Crystal & Space group & System & Functional & Remark & Calculated E$_g$ [eV] & experiment \\
\hline
cadmium thiogallate (CdGa$_2$S$_4$) & - & at the r2SCAN geometry & hybrid DFT (HSE06) & - & 3.31 & band gap = 3.44 eV (single crystal, photoelectric measurements) \\
hexagonal K$_3$SmGa$_3$B$_{12}$S$_{12}$I & No. 182 & - & r2SCANh & 4f levels left out & 3.39 & optical gap = 2.35 eV (diffuse reflectance) \\
monoclinic Pb$_2$Nb$_2$O$_3$(SeO$_3$)$_4$ & No. 15 & - & PBE0 & - & 4.76 & Pb2Nb2O3(SeO3)4 (monoclinic): band gap = 3.15 eV \\
monoclinic CsBi$_4$Te$_6$ (cesium bismuth telluride) & No. 12 & geometry: r2SCAN-rVV10 & hybrid DFT (HSE06) & - & 0.71 & band gap = 0.08 eV (approximate) \\
monoclinic Bi$_2$Mo$_3$O$_{12}$ (dibismuth trimolybdenum dodecaoxide) & No. 14 & - & MS2 & - & 2.64 & band gap = 2.88 eV \\
brucite magnesium hydroxide & No. 164 & - & DFT (PBE) & - & 4.15 & - \\
roquesite (copper indium sulfide) & - & - & DFT (r2SCAN) & - & 0.36 & band gap = 1.53 eV (chalcopyrite) \\
rhombohedral MnPSe$_3$ (manganese phosphorus triselenide) & No. 148 & geometry: r2SCAN-rVV10 & HLE17 & - & 1.87 & band gap = 2.29 eV (295 K, optical transmission) \\
Cs2HgSe2 & Pbam & on the r2SCAN+rVV10 structure & CAM-B3LYP & - & 5.51 & optical gap = 3.0 eV (at an unstated temperature, by diffuse reflectance, on a powder) \\
monoclinic lanthanum dititanate & - & - & hybrid DFT (HSE06) & - & 4.57 & optical gap = 4.0 eV \\
Cs2Ba3(P2O7)2 & P212121 & on the r2SCAN structure & HISS & - & 7.50 & - \\
beta-K3AlF6 & I4/m & - & MS2 & - & 7.13 & - \\
tetragonal SrCu$_2$O$_2$ & No. 141 & - & PBE0 & - & 3.91 & band gap = 3.3 eV (298 K) \\
perovskite strontium germanate & - & - & hybrid DFT (HSE06) & - & 2.08 & band gap = 2.7 eV (cubic perovskite) \\
cubic Mn$_3$Al$_2$Si$_3$O$_{12}$ & No. 230 & - & DFT (LDA) & - & 1.98 & - \\
lanthanum hafnate pyrochlore & - & - & PBE+D3 & - & 4.25 & La2Hf2O7 (pyrochlore, Fd-3m): optical gap = 5.55 eV (film, indirect, annealed at 950 C, transmittance Tauc plot) \\